First-principles data

With DFT-PBEsol, we obtain for the calcium tin antimonide Ca2Sn5Sb [P4/mmm] (compare: mixture) a band gap in PBEsol of 0.00 eV. Calculations on vanadium dioxyfluoride [P2_1] with r²SCAN+rVV10 yield a volume of 12.4 Å³ per atom. Calculations on CsAsO2 [Ama2] with a learned potential, harmonic, on a structure that the potential relaxed and DFT didn't yield a lowest optical phonon at Γ (negative if imaginary) by a learned potential of 37 cm⁻¹, a highest phonon at Γ without the LO shift by a learned potential of 848 cm⁻¹, a lowest phonon among the waves that double the cell (negative if imaginary) by a learned potential of -8 cm⁻¹ and a top of the phonon spectrum by a learned potential of 863 cm⁻¹. With DFT-HSE06, we obtain for the yttrium silver selenide YAgSe2 [P-3m1] a theoretical least direct gap of 2.33 eV. With DFT-r2SCAN, we obtain for Zn2SiO4 [I-42m] (remark: without LO-TO splitting) a highest zone-center phonon frequency of 911 cm⁻¹. With r²SCAN+rVV10, we obtain for alabandite (manganese sulfide) a mean electron effective mass of 1.51 electron masses. With DFT-PBE, we obtain for intermetallic CaCu4Ga [P-6m2] a density of 6.34 g/cm³, an energy above competing phases of -10 meV/atom, a cohesive energy of 3.31 eV/atom and a states at Fermi level of 0.37 per eV per atom. With DFT-r2SCAN, we obtain for Sr2OF2 [P3m1] a formation energy of -3.63 eV per atom. Calculations on intermetallic TiIn [P4/mmm] with phonons alone in PBEsol, at 300 K yield a mean free path of electrons at 300 K of 7.4 nm. With G0W0@r²SCAN, we obtain for vanadium antimonate [Pnna] (gap: G0W0) a theoretical least direct gap by G0W0, before the exciton of 2.97 eV. Calculations on Na2SrSbH [Pmma] with r²SCAN+rVV10 yield a density of 3.58 g/cm³, an energy above competing phases of 43 meV/atom and a cohesive energy of 2.56 eV/atom. With r²SCAN+rVV10, we obtain for Cs3RhClF5 [P21/m] a density of 4.65 g/cm³, an energy above competing phases of 4 meV/atom and a cohesive energy of 3.90 eV/atom. Calculations on the rubidium gold antimonide Rb3Au3Sb2 [R-3m] with DFT-HSE06 yield a theoretical least direct gap of 1.69 eV. Calculations on natrotantite (Na2Ta4O11) with DFT-r2SCAN yield a theoretical band gap of 4.01 eV. Experimentally, Na2Ta4O11 (R-3c) has a band gap of 4.3 eV (powder). Calculations on SrRh4Ga3Ge3 [P-6m2] with DFT-r2SCAN yield a width of the hyperbolic range of photon energy of 0.00 eV, a chroma C* of 10, a lightness L* of 81, a redness a* of -1, a yellowness b* of 10 and a least plasma energy over polarisations of 2.81 eV. Calculations on Ge2(SH)2S3 [Fdd2] with DD-r²SCANH with spin-orbit coupling yield a theoretical band gap of 4.87 eV.